r2SCAN meta-GGA gives YPb2 (space group Cmcm) an atomic volume of 29 Å^3/atom. Measurements on YPb2 (Cmcm) find a volume of 27.77 Å³/atom (diffraction).

DFT (PBE) gives hexagonal LuCo$_3$Be$_2$ (space group P6/mmm) an atomic volume of 12 Å^3/atom.

r2SCAN meta-GGA predicts that orthorhombic NaTaWS₄ (space group Pmma, orthorhombic) has an atomic volume of 19 Å^3/atom.

r2SCAN meta-GGA gives KBiF6 (space group P-31c) an atomic volume of 19 Å^3/atom. In the lab, KBiF6 (P-4c2) shows a volume of 17.33 Å³/atom (diffraction).

r2SCAN meta-GGA gives EuTcH8 (space group P4/nnc) an atomic volume of 9 Å^3/atom.

DFT (PBE) predicts that tetragonal BaGe$_2$P$_2$ (space group P4$_2$mc) has an atomic volume of 26 Å^3/atom. In experiments on BaGe2P2 (P42mc), the volume is 24.66 Å³/atom (diffraction).

DFT (PBE) gives tetragonal RbCuF$_4$ (space group P4/mbm) an atomic volume of 16 Å^3/atom.

r2SCAN meta-GGA predicts that tetragonal Ni$_2$Zn$_2$Ge (space group I4/mmm) has an atomic volume of 12 Å^3/atom.

r²SCAN+U gives orthorhombic Mg$_4$Ni$_2$PtO$_8$ (space group Pmmm) an atomic volume of 10 Å^3/atom.

r²SCAN+rVV10 gives orthorhombic Hg$_3$Br$_5$Cl (space group Cmc2$_1$) an atomic volume of 31 Å^3/atom.

r²SCAN+rVV10 predicts that tetragonal KCaOs$_4$P$_4$ (space group P4/mmm) has an atomic volume of 18 Å^3/atom.

r2SCAN meta-GGA predicts that tetragonal Fe$_3$Ni$_4$As$_4$ (space group I$\bar{4}$2m) has an atomic volume of 15 Å^3/atom.

DFT (PBE) predicts that rhombohedral Hf$_7$B$_4$N$_5$ (space group R$\bar{3}$m) has an atomic volume of 11 Å^3/atom.

r²SCAN+U predicts that Cs2CaCeI6 (space group Fm-3m) has an atomic volume of 50 Å^3/atom.

DFT (PBE) predicts that tetragonal Cr$_5$MnAs$_2$ (space group P$\bar{4}$m2) has an atomic volume of 12 Å^3/atom.

r2SCAN meta-GGA predicts that trigonal AlSi$_3$C$_4$H (space group P$\bar{3}$m1) has an atomic volume of 10 Å^3/atom.

r2SCAN meta-GGA gives K2CoH7 (space group P-42m) an atomic volume of 14 Å^3/atom.

DFT (PBE) predicts that α-cristobalite SiO$_2$ (space group P4$_1$2$_1$2) has an atomic volume of 15 Å^3/atom. Experiment gives SiO2 (P41212) a volume of 14.40 Å³/atom (338 K, diffraction).

r2SCAN meta-GGA gives Zr2N2Se (space group P63/mmc) an atomic volume of 15 Å^3/atom.

r2SCAN meta-GGA predicts that hexagonal BaSrAsI (space group P6$_3$mc) has an atomic volume of 39 Å^3/atom.

r2SCAN meta-GGA predicts that Rb3Mn2O8 (space group R-3m) has an atomic volume of 17 Å^3/atom.

r2SCAN meta-GGA predicts that orthorhombic Gd$_2$Pd$_4$PtHg (space group Cmmm) has an atomic volume of 18 Å^3/atom.

r2SCAN meta-GGA gives hexagonal Zr$_5$Sn (space group P$\bar{6}$2m) an atomic volume of 23 Å^3/atom.

r²SCAN+U predicts that Fe2O3 (space group C2/m) has an atomic volume of 11 Å^3/atom. Experimentally, Fe2O3 (R-3c) has a volume of 10.06 Å³/atom (diffraction).

r²SCAN+rVV10 gives KTlMnCl6 (space group Pc) an atomic volume of 26 Å^3/atom.

r2SCAN meta-GGA gives SrHfP2 (space group R-3m) an atomic volume of 23 Å^3/atom.

r2SCAN meta-GGA gives L12 Pt3Zn (space group Pm-3m) an atomic volume of 15 Å^3/atom. Experiment gives it a volume of 14.75 Å³/atom (diffraction).

HSE06 hybrid DFT gives orthorhombic ZnSnN$_2$ (space group Pna2$_1$) an atomic volume of 13 Å^3/atom.

r2SCAN meta-GGA gives tetragonal Y$_8$Pt$_7$As$_5$ (space group P4/mmm) an atomic volume of 22 Å^3/atom.

r²SCAN+U gives Li5Al3V2O10 (space group P1) an atomic volume of 8 Å^3/atom.

DFT (PBE) gives tetragonal RbGaTe$_2$ (space group I4/mcm) an atomic volume of 36 Å^3/atom.

PBE+U gives Ba3MnTc2O9 (space group R-3m) an atomic volume of 14 Å^3/atom.